magnesium silicide (Fm-3m), (111) in-plane biaxial strain of +1% / PBEsol / atomic volume: 21.4 A^3/atom [observed: unstrained Mg2Si (Fm-3m): volume = 21.22 Å³/atom (diffraction)]
Cd4AsPAt2 (I-4) / PET-MAD-S 1.6+D3(BJ) (machine-learned potential) / atomic volume: 33.4 A^3/atom